Computed values

HSE06 hybrid DFT run on ordered In0.6Ga0.4P0.8Sb0.2 (Cm) (remark: without LO-TO splitting) finished: highest phonon wavenumber at q = 0 (without LO–TO splitting) = 360 cm⁻¹
GGA-PBEsol run on In5 S3 Sb3 (Pmm2) finished: bulk elastic modulus = 25 GPa
r2SCAN meta-GGA run on Sn1 Ta1 (P6/mmm) finished: heat of formation = 0.0 eV/atom
GGA-PBEsol run on Ba3 Cl2 I1 P3 Sr3 (Cm), -3.6% (001) biaxial strain finished: strain-induced change in total energy = 16.78 meV atom⁻¹, avg. in-plane stress (+ = tension) = -2.319 GPa
HSE06 hybrid DFT run on Nb5 Pt1 (Cmmm) finished: lowest optical phonon frequency at Γ (imaginary shown as negative) = 91.84 cm⁻¹
HISS run on Al5 As3 Ga2 P4 (R3m), at the lattice parameters of Ga2Al5P4Sb3 finished: calculated smallest direct gap = 1.924 eV
DFT-LDA run on ordered BeCl1.5I0.5 (Cm) finished: heat of formation = -1.4 eV/atom
GGA-PBEsol run on As1 Ga1 In1 N1 (Pmn2_1), (001) in-plane biaxial strain of -3%, no out-of-plane cell relaxation finished: lowest optical phonon frequency at Γ (imaginary shown as negative) = 59.83 cm⁻¹
GGA-PBEsol run on ordered Ga0.375Al0.625Sb (R3m) finished: lowest optical phonon frequency at Γ (imaginary shown as negative) = 24.19 cm⁻¹, average lattice thermal conductivity at 300 K = 26.11 W m⁻¹ K⁻¹, lattice thermal conductivity perpendicular to the c axis at 300 K = 27.78 W m⁻¹ K⁻¹, κ_ph ∥ c at 300 K = 22.78 W m⁻¹ K⁻¹, orientation-averaged phonon thermal conductivity at 300 K for isotopically pure material = 26.57 W m⁻¹ K⁻¹
rVV10 run on Br2 Hf1 Se2 (C2/m) finished: lowest optical phonon frequency at Γ (imaginary shown as negative) = 51.57 cm⁻¹
CHGNet 0.3.0 (machine-learned potential) run on La2Pd2O5 (P42/m) finished: cell volume per atom = 14 Å^3/atom; vs experiment: volume 14.05 Å³/atom (diffraction)
r²SCAN+SOC run on NbVN (P4/nmm) finished: calculated energy band gap = 0.0 eV